| Formula | Space group | Case | Theory | Average volume per atom [Å³ per atom] | observed |
|---|---|---|---|---|---|
| Cu3Sb0.375As0.625S4 | I-42m, no. 121 | disordered solid solution | r²SCAN | 18.6 | - |
| monoclinic V5Te8 | C2/m, no. 12 | - | r²SCAN+rVV10 | 24.8 | - |
| Y0.375La0.625VO3 | P2_1/c, no. 14 | disordered solid solution | r²SCAN+U | 11.9 | - |
| monoclinic Ti5O2 | C2/c, no. 15 | - | r²SCAN | 12.9 | - |
| orthorhombic HfSnS3 | Pnma, no. 62 | - | r²SCAN+rVV10 | 23.7 | volume 23.42 Å³/atom (diffraction) |
| tetragonal Ni2O(PO4) | I4_1/amd, no. 141 | - | r²SCAN | 10.3 | - |
| rhombohedral Mg3ZnCl8 | R-3m, no. 166 | - | r²SCAN+rVV10 | 21.8 | - |
| ZnGe0.625Si0.375P2 | I-42d | random alloy | r²SCAN | 19.5 | - |